DFT results

compound; space group; system; theory; remark; result; measured
SrFe2HfO6; P4/mmm; -; DFT (PBE); -; mean atomic volume 10.6 A^3/atom; -
SnWSe4; P2/m; -; rev-vdW-DF2; -; mean atomic volume 24.0 A^3/atom; -
In3GaSe3S; P3m1; -; DFT-LDA; -; theoretical lowest direct bandgap 0.347 eV; -
K2Sn2Se5; C2/c; -; HSE06@PBE; -; theoretical bandgap 1.59 eV; -
Ge2Au2Te5; P-3m1; -0.8% uniaxial strain along [1-100]; rev-vdW-DF2; -; "E_strain 0.294 meV per atom; stress along the uniaxial loading direction (positive for tension) -0.481 GPa"; -
Ba2ScTaO6; P4/mmm; -; DFT-LDA; -; "ρ_calc 7.373 g/cm³; avg. NN distance rNN 2.144 angstrom; unit-cell parameter a 4.048 angstrom; mean bond length between the Sc site and its 6 nearest neighbours 2.072 angstrom"; -
Hf2Sn2S7Se; Cm; -1% biaxial strain in the (001) plane; DFT (PBEsol); -; "maximum first-shell Se–neighbour separation r_max 2.703 angstrom; out-of-plane strain ε⊥ for the (001) orientation 0.432 %"; -
Li2IrGa; F-43m; -; rev-vdW-DF2; -; E_form -0.38 eV per atom; -
ZrSe; P6_3/mmc; -; DFT (r2SCAN); doubtful; average Fermi velocity 3.816 10⁵ m/s; -
HfSiO4; P-4m2; -; HSE06@PBE; -; theoretical bandgap 4.01 eV; HfSiO4 (amorphous): band gap = 6.0 eV
Sr3ZrMoO7; I4mm; -; DFT (PBE); -; E_form -2.81 eV per atom; -
MoSeTe; -; free-standing 2D crystal; GLLB-SC; -; theoretical lowest direct bandgap 1.673 eV; -
In2GaAlN4; P3m1; +1% biaxial strain in the (0001) plane, other dimensions held; MS2; -; electron band mass 0.09 m_0; -
Ti; P6/mmm; -1.6% biaxial strain in the (11-20) plane; EAM (force field); without LO-TO splitting; highest-frequency Γ mode without LO–TO splitting 288 1/cm; -
Al2SeS; -; sheet, -1.5% biaxial strain in its plane; DFT (r2SCAN); -; electron affinity χ 4.02 eV; -
Pb3SiO; Pm-3m; -; DFT-LDA; doubtful; N(E) within ~0.2 eV of EF 0.241 states/eV per atom; -
Cd2AsCl; R3m; +1.2% biaxial strain in the (0001) plane; CHGNet 0.3.0+D3(BJ) (machine-learned potential); doubtful: it relaxed to a cell whose proportions differ from the given one's by over 8%; "E_strain 1.646 meV per atom; avg. in-plane stress (+ = tension) 0.692 GPa"; -
SiC; Amm2; +2% biaxial strain in the (001) plane; non-SCC DFTB (tight binding); -; mean atomic volume 11.6 A^3/atom; unstrained SiC (27-layer polytype, R3m): volume = 10.34 Å³/atom (diffraction)
LuYZrTa; Pmm2; at 4 GPa; DFT (r2SCAN); -; "maximum first-shell Zr–neighbour separation r_max 3.493 angstrom; volume strain εV -4.699 %"; -
In2AlBN4; Pm; -; DFT (r2SCAN); -; "unit-cell parameter a 4.440 angstrom; unit-cell edge length b 3.155 angstrom; c-axis lattice parameter 6.495 angstrom; ρ_calc 5.903 g/cm³; avg. NN distance rNN 1.800 angstrom; angle between the a and c axes of the conventional cell 90.04 degrees"; -
Cs2Ge2Cl3Br3; Cm; +1.2% biaxial strain in the (001) plane; DFT (PBEsol); -; electron band mass 0.10 m_0; -
FeNiB2; Amm2; +2.4% biaxial strain in the (001) plane; MACE-MPA-0 (machine-learned potential); -; mean atomic volume 8.1 A^3/atom; -
rhombohedral Bi; R-3m; -1% biaxial strain in the (0001) plane; DFT (r2SCAN); -; out-of-plane strain ε⊥ for the (0001) orientation 1.602 %; -
Al3Te2S; I4/mmm; at 3 GPa; SevenNet-l3i5 (machine-learned potential); -; mean atomic volume 21.1 A^3/atom; -
K2Au3; Immm; +2.4% biaxial strain in the (001) plane; DFT (PBEsol); -; theoretical bandgap 0.00 eV; -
ThBi2; P4/nmm; at 4 GPa; DFT (r2SCAN); -; N(E) within ~0.2 eV of EF 0.361 states/eV per atom; -
Sb2Se2Te; -; free-standing 2D crystal; DFT (PBE); -; wavenumber of the lowest-lying optical phonon at the Brillouin zone centre (negative if imaginary) 43.75 1/cm; -
Ag2Ga2SSe3; P3m1; on the lattice of In2Ga2SSe3; PBE+D3(BJ); -; "avg. NN distance rNN 2.526 angstrom; mean bond length between the Ag site and its 4 nearest neighbours 2.603 angstrom"; -
LaCd4; I4/mmm; +1.8% shear strain between [100] and [001]; DFT (r2SCAN); -; "N(E) within ~0.2 eV of EF 0.705 states/eV per atom; E_strain 0.642 meV per atom; shearing stress 0.437 GPa"; -
ordered Sn0.125Ge0.875; P-43m; on the lattice of SnSi7; DFT (PBE); -; B0 100 GPa; -
BiAsSe2Te; -; free-standing 2D crystal, on the lattice of BiSbSe2Te; DFT (PBE); doubtful; electron affinity χ 5.14 eV; -
Cs4BaBr6; R-3c; +3.6% uniaxial strain along [11-20], other dimensions held; DFT (r2SCAN); -; theoretical bandgap 4.81 eV; -